First-principles data

When HfGeSi2O8 [Immm] is calculated with PET-OMat-S (machine-learned potential), the average κ_L at 300 K is 6.863 W m-1 K-1 and the directionally averaged lattice thermal conductivity at 300 K without isotope scattering is 6.918 W m-1 K-1.
We ran DFT-PBEsol on ScMgAlO4 [R3m] (remark: doubtful: two programs disagree under PBEsol) and found that its average κ_L at 300 K is 19.56 W m-1 K-1, its lattice thermal conductivity parallel to c (300 K) is 14.50 W m-1 K-1 and its directionally averaged lattice thermal conductivity at 300 K without isotope scattering is 19.66 W m-1 K-1. When ScMgAlO4 (R-3m) is measured, the thermal conductivity is 6.2 W/(m K) (295 K, dc heated bar).
When InAl₂N₃ [P-3m1, no. 164] (at 1.5 GPa) is calculated with PET-MAD-S 1.6 (machine-learned potential), the average κ_L at 300 K is 11.69 W m-1 K-1, the in-plane (⊥ c) lattice thermal conductivity at 300 K is 11.91 W m-1 K-1, the lattice thermal conductivity parallel to c (300 K) is 11.24 W m-1 K-1 and the directionally averaged lattice thermal conductivity at 300 K without isotope scattering is 11.70 W m-1 K-1.
When GaAl2P3 [Imm2] (+2% uniaxial strain along [100]) is calculated with PET-OMat-S+D3(BJ) (machine-learned potential), the average κ_L at 300 K is 39.94 W m-1 K-1 and the directionally averaged lattice thermal conductivity at 300 K without isotope scattering is 40.82 W m-1 K-1.
We ran DFT-r2SCAN on WZ AlAs and found that its average κ_L at 300 K is 89.76 W m-1 K-1, its in-plane (⊥ c) lattice thermal conductivity at 300 K is 89.75 W m-1 K-1, its lattice thermal conductivity parallel to c (300 K) is 89.80 W m-1 K-1 and its directionally averaged lattice thermal conductivity at 300 K without isotope scattering is 89.76 W m-1 K-1. Measurements on AlAs (zincblende, F-43m) find a thermal conductivity of 0.8 W/(cm K) and a thermal conductivity of 91 W/(m K) (298 K).
When Sr2SeTe [R3m] is calculated with PET-OMAD-S (machine-learned potential), the average κ_L at 300 K is 3.725 W m-1 K-1, the in-plane (⊥ c) lattice thermal conductivity at 300 K is 3.590 W m-1 K-1, the lattice thermal conductivity parallel to c (300 K) is 3.995 W m-1 K-1 and the directionally averaged lattice thermal conductivity at 300 K without isotope scattering is 3.799 W m-1 K-1.
We ran PET-OMat-S (machine-learned potential) on ordered Sc₀.₅In₀.₅N [P3m1, no. 156] (at 4 GPa) and found that its average κ_L at 300 K is 59.28 W m-1 K-1, its in-plane (⊥ c) lattice thermal conductivity at 300 K is 66.79 W m-1 K-1, its lattice thermal conductivity parallel to c (300 K) is 44.27 W m-1 K-1 and its directionally averaged lattice thermal conductivity at 300 K without isotope scattering is 59.59 W m-1 K-1.
When ordered Cd₀.₂₅Hg₀.₂₅Zn₀.₅S [R3m, no. 160] is calculated with DFT-r2SCAN (remark: doubtful), the average κ_L at 300 K is 1.641 W m-1 K-1, the lattice thermal conductivity parallel to c (300 K) is 0.736 W m-1 K-1 and the directionally averaged lattice thermal conductivity at 300 K without isotope scattering is 1.668 W m-1 K-1.
We ran DFT-PBEsol on MgZn₂Te₃ [Cmc2₁, no. 36] (remark: doubtful) and found that its average κ_L at 300 K is 9.146 W m-1 K-1 and its directionally averaged lattice thermal conductivity at 300 K without isotope scattering is 9.409 W m-1 K-1.
We ran PET-OMat-S (machine-learned potential) on InSb and found that its average κ_L at 300 K is 10.90 W m-1 K-1 and its directionally averaged lattice thermal conductivity at 300 K without isotope scattering is 10.96 W m-1 K-1. In experiments on InSb (F-43m), the thermal conductivity is 15.5 W/(m K) (lattice part).
When B₂NP [Pmn2₁, no. 31] (-0.75% uniaxial strain along [010]) is calculated with PET-OMat-S (machine-learned potential), the average κ_L at 300 K is 65.38 W m-1 K-1 and the directionally averaged lattice thermal conductivity at 300 K without isotope scattering is 69.12 W m-1 K-1.
When Al₂BAs₃ [P3m1, no. 156] is calculated with PET-OMAD-S (machine-learned potential), the average κ_L at 300 K is 28.42 W m-1 K-1, the in-plane (⊥ c) lattice thermal conductivity at 300 K is 30.79 W m-1 K-1, the lattice thermal conductivity parallel to c (300 K) is 23.66 W m-1 K-1 and the directionally averaged lattice thermal conductivity at 300 K without isotope scattering is 28.58 W m-1 K-1.
When GaAl3P2As2 [Pmm2] (at 4.5 GPa) is calculated with PET-MAD-S 1.6 (machine-learned potential), the average κ_L at 300 K is 41.14 W m-1 K-1 and the directionally averaged lattice thermal conductivity at 300 K without isotope scattering is 41.62 W m-1 K-1.
When Hf₂TiSiO₈ [I-4m2, no. 119] is calculated with PET-OMAD-S (machine-learned potential), the average κ_L at 300 K is 5.303 W m-1 K-1, the in-plane (⊥ c) lattice thermal conductivity at 300 K is 4.742 W m-1 K-1, the lattice thermal conductivity parallel to c (300 K) is 6.426 W m-1 K-1 and the directionally averaged lattice thermal conductivity at 300 K without isotope scattering is 5.318 W m-1 K-1.
We ran DFT-PBEsol on ordered MgSe₀.₇₅S₀.₂₅ [Pm-3m, no. 221] and found that its average κ_L at 300 K is 8.852 W m-1 K-1 and its directionally averaged lattice thermal conductivity at 300 K without isotope scattering is 9.014 W m-1 K-1.
When InGa2AlP4 [P3m1] is calculated with PET-MAD-S 1.6 (machine-learned potential), the average κ_L at 300 K is 39.16 W m-1 K-1, the in-plane (⊥ c) lattice thermal conductivity at 300 K is 45.03 W m-1 K-1, the lattice thermal conductivity parallel to c (300 K) is 27.43 W m-1 K-1 and the directionally averaged lattice thermal conductivity at 300 K without isotope scattering is 40.07 W m-1 K-1.
We ran PET-OMat-S (machine-learned potential) on AlBN₂ [P-4m2, no. 115] and found that its average κ_L at 300 K is 82.74 W m-1 K-1, its in-plane (⊥ c) lattice thermal conductivity at 300 K is 90.32 W m-1 K-1, its lattice thermal conductivity parallel to c (300 K) is 67.59 W m-1 K-1 and its directionally averaged lattice thermal conductivity at 300 K without isotope scattering is 84.59 W m-1 K-1.
We ran DFT-PBEsol on spinel CdIn₂O₄ [Fd-3m, no. 227] and found that its average κ_L at 300 K is 15.26 W m-1 K-1 and its directionally averaged lattice thermal conductivity at 300 K without isotope scattering is 15.37 W m-1 K-1.
When Si is calculated with DFT-PBEsol, the average κ_L at 300 K is 130.5 W m-1 K-1 and the directionally averaged lattice thermal conductivity at 300 K without isotope scattering is 136.8 W m-1 K-1. As measured, it has a thermal conductivity of 150 W/(m K) (diamond cubic, 300 K).
We ran PET-MAD-S 1.6+D3(BJ) (machine-learned potential) on Mg3Zn2O5 [I4/mmm] (+3.6% shear strain between [001] and [100]) and found that its average κ_L at 300 K is 13.93 W m-1 K-1, its in-plane (⊥ c) lattice thermal conductivity at 300 K is 15.94 W m-1 K-1 and its directionally averaged lattice thermal conductivity at 300 K without isotope scattering is 14.31 W m-1 K-1.
When Hg5SeTe4 [Imm2] is calculated with DFT-r2SCAN (remark: doubtful), the average κ_L at 300 K is 0.574 W m-1 K-1 and the directionally averaged lattice thermal conductivity at 300 K without isotope scattering is 0.574 W m-1 K-1. Experiment gives HgTe0.8Se0.2 (alloy, zincblende, F-43m) a thermal conductivity of 0.66 W/(m K) (polycrystal, 293 K, lattice part).
When InN [F-43m, no. 216] is calculated with PET-OMAD-S (machine-learned potential), the average κ_L at 300 K is 99.30 W m-1 K-1 and the directionally averaged lattice thermal conductivity at 300 K without isotope scattering is 100.3 W m-1 K-1. In experiments on InN (P63mc), the thermal conductivity is 120 W/(m K) (295 K).
We ran DFT-r2SCAN on BaZnOS [P63mc] and found that its average κ_L at 300 K is 3.169 W m-1 K-1, its in-plane (⊥ c) lattice thermal conductivity at 300 K is 3.314 W m-1 K-1, its lattice thermal conductivity parallel to c (300 K) is 2.879 W m-1 K-1 and its directionally averaged lattice thermal conductivity at 300 K without isotope scattering is 3.195 W m-1 K-1.
We ran PET-OMAD-S (machine-learned potential) on Ca₂BN₂I [R-3m, no. 166] and found that its average κ_L at 300 K is 4.051 W m-1 K-1, its in-plane (⊥ c) lattice thermal conductivity at 300 K is 4.916 W m-1 K-1, its lattice thermal conductivity parallel to c (300 K) is 2.319 W m-1 K-1 and its directionally averaged lattice thermal conductivity at 300 K without isotope scattering is 4.082 W m-1 K-1.
We ran PET-OMAD-S+D3(BJ) (machine-learned potential) on GaAl4P5 [I-4] (+1.6% biaxial strain in the (001) plane) and found that its average κ_L at 300 K is 34.24 W m-1 K-1, its in-plane (⊥ c) lattice thermal conductivity at 300 K is 35.20 W m-1 K-1, its lattice thermal conductivity parallel to c (300 K) is 32.33 W m-1 K-1 and its directionally averaged lattice thermal conductivity at 300 K without isotope scattering is 34.82 W m-1 K-1.
When LaAsO4 [I41/amd] is calculated with DFT-PBEsol, the average κ_L at 300 K is 8.337 W m-1 K-1, the in-plane (⊥ c) lattice thermal conductivity at 300 K is 7.369 W m-1 K-1, the lattice thermal conductivity parallel to c (300 K) is 10.27 W m-1 K-1 and the directionally averaged lattice thermal conductivity at 300 K without isotope scattering is 8.344 W m-1 K-1.
We ran rVV10 on tungstenite (WS₂) [P6₃/mmc, no. 194] and found that its average κ_L at 300 K is 105.2 W m-1 K-1, its in-plane (⊥ c) lattice thermal conductivity at 300 K is 156.1 W m-1 K-1 and its directionally averaged lattice thermal conductivity at 300 K without isotope scattering is 141.1 W m-1 K-1. As measured, it has a thermal conductivity of 53 W/(m K) (bilayer) and a thermal conductivity of 124 W/(m K) (in the basal plane, 295 K).
We ran PET-OMAD-S (machine-learned potential) on CuSi₂P₃ [Imm2, no. 44] (at 3 GPa) and found that its average κ_L at 300 K is 24.16 W m-1 K-1 and its directionally averaged lattice thermal conductivity at 300 K without isotope scattering is 24.50 W m-1 K-1.
We ran PET-OMat-S (machine-learned potential) on ordered Al₀.₅Sc₀.₅N [P-4m2, no. 115] and found that its average κ_L at 300 K is 87.17 W m-1 K-1, its in-plane (⊥ c) lattice thermal conductivity at 300 K is 99.29 W m-1 K-1, its lattice thermal conductivity parallel to c (300 K) is 62.94 W m-1 K-1 and its directionally averaged lattice thermal conductivity at 300 K without isotope scattering is 87.24 W m-1 K-1.
When Lu₂S₃ [C2/c, no. 15] is calculated with PET-OMat-S+D3(BJ) (machine-learned potential), the average κ_L at 300 K is 4.660 W m-1 K-1 and the directionally averaged lattice thermal conductivity at 300 K without isotope scattering is 4.682 W m-1 K-1.
When ordered Mg₀.₅Zn₀.₅O [P4/mmm, no. 123] (1 + 1 superlattice) is calculated with DFT-PBEsol, the average κ_L at 300 K is 17.88 W m-1 K-1, the in-plane (⊥ c) lattice thermal conductivity at 300 K is 17.95 W m-1 K-1 and the directionally averaged lattice thermal conductivity at 300 K without isotope scattering is 18.34 W m-1 K-1.
When ordered GaAs₀.₅Sb₀.₅ [P-4m2, no. 115] is calculated with PET-OMAD-S+D3(BJ) (machine-learned potential), the average κ_L at 300 K is 15.71 W m-1 K-1, the in-plane (⊥ c) lattice thermal conductivity at 300 K is 16.63 W m-1 K-1, the lattice thermal conductivity parallel to c (300 K) is 13.85 W m-1 K-1 and the directionally averaged lattice thermal conductivity at 300 K without isotope scattering is 15.96 W m-1 K-1.